* Li4OBrI [I4mm]: HISS computed bandgap 5.85 eV
* Ag2ZnBr4 [I-4]: SevenNet-0 (machine-learned potential) (remark: without LO-TO splitting) highest-frequency Γ mode without LO–TO splitting 190 cm⁻¹
* CsAcSeTe [R3m], uniaxially strained by -0.8% along [0001]: HSE06 computed smallest direct gap 3.058 eV, total energy per atom referenced to zero strain 0.296 meV/atom, uniaxial stress (tension positive) -0.278 GPa
* Y2In3Ga3N8 [P3m1]: PET-OMAD-S (machine-learned potential) bulk modulus K 135 GPa
* Ba3LaY3O9 [R3]: PBEsol formation energy per atom -3.22 eV/atom
* Hf2GaN [R-3m]: PBEsol θD from elastic constants 368.5 K
* NaAlHf2O6 [R3]: r2SCAN maximum phonon frequency at Γ (simulation cell) 806.4 cm⁻¹
* LiCaRuGa3 [R3m], +1.5% biaxial strain in the (0001) plane: OFR2 electronic DOS in a window of about ±0.2 eV centered on the Fermi energy 0.634 states/eV per atom
* CaCoOS [Cmc21]: LDA total magnetic moment per atom 0.00 μ_B/atom
* Rh2PtAl [P4/mmm]: PBEsol second-order elastic constant C13 219.3 GPa, second-order elastic constant C33 320.1 GPa, second-order elastic constant C44 164.1 GPa, polarization-averaged intraband plasma energy 5.978 eV, intraband plasma energy for polarisation parallel to the basal plane 5.862 eV, ωp ∥ c 6.204 eV
* yttrium niobate (YNbO4) [I41/amd]: PBEsol average volume per atom 14.4 Å^3/atom [experiment: YNbO4 (C2/c): volume 12.36 Å³/atom (diffraction)]
* LiSr2NTe [P4/mmm]: r2SCAN (remark: doubtful) direction-averaged hole mass mh (harmonic mean) 0.879 m0